[PBEsol] HfZrNi2Al2 in Amm2, +1% biaxial strain in the (001) plane: unit-cell parameter a = 6.929 Å, cell parameter along the b axis = 11.95 Å, c-axis length = 6.768 Å, crystal density = 7.845 g cm⁻³, ⟨d_NN⟩ = 2.549 Å, min. Zr–1NN distance = 2.690 Å
[r2SCAN] AsGaInSb in Pmm2: unit-cell parameter a = 4.300 Å, cell parameter along the b axis = 4.339 Å, c-axis length = 6.153 Å, crystal density = 5.514 g cm⁻³, ⟨d_NN⟩ = 2.591 Å, min. In–1NN distance = 2.655 Å
[PBE+U] GdPd2Cd4 in P42/mnm: unit-cell parameter a = 8.429 Å, c-axis length = 4.292 Å
[rev-vdW-DF2] Bi2Ge2Te5 in R3m: unit-cell parameter a = 4.288 Å, c-axis length = 54.00 Å, crystal density = 6.960 g cm⁻³, ⟨d_NN⟩ = 2.990 Å [measured: Bi2Ge2Te5 (trigonal, P-3m1): density = 7.244 g/cm³ (calculated from lattice parameters)]
[r2SCAN] IrNi3Si4 in Pm, -1.5% biaxial strain in the (010) plane: unit-cell parameter a = 5.116 Å, cell parameter along the b axis = 3.421 Å, c-axis length = 5.697 Å, crystal density = 8.004 g cm⁻³, ⟨d_NN⟩ = 2.297 Å, min. Si–1NN distance = 2.254 Å
[PBE] MgPt2In3 in R3m: unit-cell parameter a = 4.559 Å, c-axis length = 22.16 Å, crystal density = 9.478 g cm⁻³, ⟨d_NN⟩ = 2.757 Å
[PBEsol] Co6TiSiGe5 in P6mm, +1.5% uniaxial strain along [0001]: unit-cell parameter a = 4.904 Å, c-axis length = 7.732 Å, crystal density = 8.174 g cm⁻³, ⟨d_NN⟩ = 2.427 Å, min. Co–1NN distance = 2.389 Å, maximum first-shell bond length around cobalt = 2.551 Å
[r2SCAN] calcite-type NNaO3, uniaxially strained by -1% along [11-20]: unit-cell parameter a = 5.070 Å, c-axis length = 16.30 Å, crystal density = 2.350 g cm⁻³, ⟨d_NN⟩ = 1.478 Å, min. Na–1NN distance = 2.358 Å, maximum first-shell bond length around sodium = 2.365 Å [measured: unstrained NNaO3 (R-3c): density = 2.3 g/cm³ (298 K); unstrained NNaO3 (soda niter (calcite type), R-3c): a = 5.07, c = 16.829 Å (298 K, X-ray diffraction)]
[PBEsol] BaO6Sb2 in P-31m: unit-cell parameter a = 5.335 Å, c-axis length = 5.750 Å, crystal density = 5.587 g cm⁻³, ⟨d_NN⟩ = 2.085 Å, min. Ba–1NN distance = 2.689 Å, maximum first-shell bond length around barium = 2.689 Å [measured: a = 5.304, c = 5.76 Å (294 K, diffraction)]
[PBE+D3(BJ)] 1T-PtSe2 in P-3m1: unit-cell parameter a = 3.772 Å, c-axis length = 4.819 Å, crystal density = 9.872 g cm⁻³, ⟨d_NN⟩ = 2.526 Å, min. Se–1NN distance = 2.526 Å, maximum first-shell bond length around selenium = 2.526 Å [measured: a = 3.728, c = 5.081 Å (1T), density = 9.53 g/cm³]
[r²SCAN+rVV10] As3Ga3N4Sb2 in P3m1, at 2 gigapascals: unit-cell parameter a = 3.125 Å, c-axis length = 23.34 Å, crystal density = 6.169 g cm⁻³, ⟨d_NN⟩ = 2.157 Å, maximum first-shell bond length around antimony = 3.317 Å, volumetric strain = -3.977 %
[PBEsol] CoFe2Mn in Cmmm, (100)-plane biaxial strain: +3%: unit-cell parameter a = 2.678 Å, cell parameter along the b axis = 4.068 Å, c-axis length = 8.170 Å, crystal density = 8.415 g cm⁻³, ⟨d_NN⟩ = 2.435 Å, min. Fe–1NN distance = 2.435 Å
[PBEsol] C3Ge2Si in Cm: unit-cell parameter a = 12.45 Å, cell parameter along the b axis = 2.780 Å, c-axis length = 4.741 Å, crystal density = 4.357 g cm⁻³, ⟨d_NN⟩ = 1.773 Å, ∠(a, c) of the conventional cell = 103.4 degrees
[PBE] ordered In0.5Al1.5O3 in Cm, (001)-plane biaxial strain: +0.5%: unit-cell parameter a = 12.47 Å, cell parameter along the b axis = 3.085 Å, c-axis length = 5.848 Å, crystal density = 4.419 g cm⁻³, ⟨d_NN⟩ = 1.835 Å, min. O–1NN distance = 1.757 Å
[PBE] Ba2BiO6Sb in Fm-3m, uniaxially strained by +2% along [111]: unit-cell parameter a = 8.695 Å, crystal density = 7.091 g cm⁻³, ⟨d_NN⟩ = 2.258 Å, min. Sb–1NN distance = 2.025 Å, maximum first-shell bond length around antimony = 2.025 Å, average lateral strain = -0.650 % [measured: unstrained Ba2BiO6Sb (Fm-3m): a = 8.579 Å (diffraction)]
[LDA] ThCr2Si2-type Ir2Si2Y, at 9 gigapascals: unit-cell parameter a = 3.962 Å, c-axis length = 9.689 Å, crystal density = 11.56 g cm⁻³, ⟨d_NN⟩ = 2.474 Å, volumetric strain = -4.030 % [measured: Ir2Si2Y (ThCr2Si2-type (low-temperature polymorph), I4/mmm) at ambient pressure: a = 4.048 Å (300 K, powder XRD)]
[r2SCAN] AgCu2Sn in Pm, uniaxially strained by +3.6% along [001]: unit-cell parameter a = 4.790 Å, cell parameter along the b axis = 4.353 Å, c-axis length = 6.124 Å, crystal density = 9.199 g cm⁻³, ⟨d_NN⟩ = 2.668 Å, min. Cu–1NN distance = 2.611 Å
[PBE+D3(BJ)] BiSbSeTe2 in C2/m, C2/m configuration, 56% heteroatomic pairs: unit-cell parameter a = 19.80 Å, cell parameter along the b axis = 4.236 Å, c-axis length = 7.347 Å, crystal density = 7.224 g cm⁻³, ⟨d_NN⟩ = 2.991 Å, ∠(a, c) of the conventional cell = 97.08 degrees
[r2SCAN] ordered W0.5Mo0.5N in P-6m2, P-6m2 configuration, 25% heteroatomic pairs: unit-cell parameter a = 2.860 Å, c-axis length = 5.765 Å, crystal density = 12.52 g cm⁻³, ⟨d_NN⟩ = 2.174 Å
[PBEsol] Ti2Ta2Co5Ni in P4mm: unit-cell parameter a = 3.009 Å, c-axis length = 13.99 Å, crystal density = 10.63 g cm⁻³, ⟨d_NN⟩ = 2.523 Å, min. Ni–1NN distance = 2.461 Å, maximum first-shell bond length around nickel = 2.541 Å
[PBEsol] CGe4Si3Sn2 in R3m, at 6 gigapascals: unit-cell parameter a = 3.811 Å, c-axis length = 48.04 Å, crystal density = 5.147 g cm⁻³, ⟨d_NN⟩ = 2.320 Å, min. Si–1NN distance = 2.236 Å, maximum first-shell bond length around silicon = 2.352 Å
[PBEsol] beta-Ag2Te in P21/c, -1.5% biaxial strain in the (010) plane: unit-cell parameter a = 7.715 Å, cell parameter along the b axis = 4.485 Å, c-axis length = 8.849 Å, crystal density = 8.818 g cm⁻³, ⟨d_NN⟩ = 2.790 Å, min. Ag–1NN distance = 2.785 Å [measured: Ag2Te (monoclinic beta phase, P21/c): a = 8.162, b = 4.467, c = 8.973 Å (P21/c setting, on the paper's own axes); unstrained Ag2Te (α, monoclinic, P21/c): density = 8.41 g/cm³]
[PBE] InNi2Sr2 in C2/c: unit-cell parameter a = 10.14 Å, cell parameter along the b axis = 6.029 Å, c-axis length = 8.054 Å, ∠(a, c) of the conventional cell = 102.7 degrees
[PBE] HfZr4C2N3 in R-3m, +3.6% uniaxial strain along [0001]: unit-cell parameter a = 3.252 Å, c-axis length = 41.57 Å, crystal density = 7.974 g cm⁻³, ⟨d_NN⟩ = 2.307 Å, min. C–1NN distance = 2.316 Å, maximum first-shell bond length around carbon = 2.317 Å
[r2SCAN] CSiW2 in R-3m: unit-cell parameter a = 2.902 Å, c-axis length = 20.72 Å, crystal density = 13.44 g cm⁻³, ⟨d_NN⟩ = 2.280 Å, min. Si–1NN distance = 2.707 Å, maximum first-shell bond length around silicon = 2.902 Å
[PBEsol] MoO4Zr in P21: unit-cell parameter a = 5.037 Å, cell parameter along the b axis = 5.069 Å, c-axis length = 5.227 Å, crystal density = 6.382 g cm⁻³, ⟨d_NN⟩ = 2.040 Å, ∠(a, c) of the conventional cell = 101.6 degrees
[rev-vdW-DF2] CdGeS2 in I4/mcm, (001)-plane biaxial strain: +3.6%: unit-cell parameter a = 8.710 Å, c-axis length = 5.852 Å, crystal density = 3.728 g cm⁻³, ⟨d_NN⟩ = 2.443 Å, min. Ge–1NN distance = 2.282 Å, maximum first-shell bond length around germanium = 2.282 Å
[r2SCAN] AsK4PZn in R3m: unit-cell parameter a = 5.683 Å, c-axis length = 26.48 Å, crystal density = 2.204 g cm⁻³, ⟨d_NN⟩ = 2.862 Å
[PBE] Ga3Al in I4/mmm, at 8 GPa: unit-cell parameter a = 4.061 Å, c-axis length = 7.949 Å, crystal density = 5.984 g cm⁻³, ⟨d_NN⟩ = 2.841 Å
[PBEsol] KSe2V in R3m: unit-cell parameter a = 3.777 Å, c-axis length = 22.23 Å, crystal density = 4.500 g cm⁻³, ⟨d_NN⟩ = 2.720 Å
[r²SCAN+rVV10] NbPdSe6Ta in Cm, (001)-plane biaxial strain: -0.75%: unit-cell parameter a = 12.52 Å, cell parameter along the b axis = 3.357 Å, c-axis length = 10.49 Å, crystal density = 7.172 g cm⁻³, ⟨d_NN⟩ = 2.526 Å, min. Ta–1NN distance = 2.595 Å
[PBEsol] NbS5Ta in I4mm, at 1 gigapascals: unit-cell parameter a = 6.427 Å, c-axis length = 11.17 Å, crystal density = 3.125 g cm⁻³, ⟨d_NN⟩ = 2.299 Å, min. S–1NN distance = 2.250 Å, maximum first-shell bond length around sulfur = 2.337 Å